{"compound": "Tl2SnF6", "space_group": "P-3m1, #164", "method": "DFT-HSE06", "theoretical minimum direct band gap [eV]": 5.44}
{"compound": "LTO La2NiO4", "method": "r²SCAN+U", "theoretical minimum direct band gap [eV]": 3.05}
{"compound": "YZnAsO", "space_group": "P4/nmm, #129", "method": "DFT-HSE06", "theoretical minimum direct band gap [eV]": 1.81, "expt.": "band gap = 1.9 eV (optical)"}
{"compound": "LiFeAlH6", "space_group": "R3", "method": "DFT-HSE06", "theoretical minimum direct band gap [eV]": 3.24}
{"compound": "TbMoB4", "space_group": "Pbam, #55", "method": "DFT-HSE06", "remark": "4f levels left out", "theoretical minimum direct band gap [eV]": 0.59, "theoretical fundamental gap including spin–orbit effects [eV]": 0.46}
{"compound": "perovskite LaYO3", "method": "DFT-HSE06", "theoretical minimum direct band gap [eV]": 6.33, "theoretical fundamental gap including spin–orbit effects [eV]": 6.31}
{"compound": "NaTlS3", "space_group": "Cm", "method": "DFT-HSE06", "theoretical minimum direct band gap [eV]": 2.13}
{"compound": "BaMgF4", "space_group": "C2/c, #15", "method": "DFT-HSE06", "theoretical minimum direct band gap [eV]": 8.42, "expt.": "BaMgF4 (Cmc21): optical gap = 9.5 eV (absorption onset from transmission and excitation spectra)"}
{"compound": "CaCN2", "space_group": "R-3m, #166", "method": "DFT-HSE06", "theoretical minimum direct band gap [eV]": 5.64}
{"compound": "Zn4TeSe3", "space_group": "R3m, #160", "method": "HSEsol", "theoretical minimum direct band gap [eV]": 1.40, "theoretical fundamental gap including spin–orbit effects [eV]": 1.10, "D_calc [g/cm^3]": 5.48, "energy above the lowest-energy combination of other phases [meV per atom]": 22}
{"compound": "Mg2Ge3O8", "space_group": "C2/m, #12", "method": "DFT-HSE06", "theoretical minimum direct band gap [eV]": 5.60, "theoretical fundamental gap including spin–orbit effects [eV]": 5.32}
{"compound": "SrMgP2O7", "space_group": "P2_1/c, #14", "method": "DFT-HSE06", "theoretical minimum direct band gap [eV]": 7.39}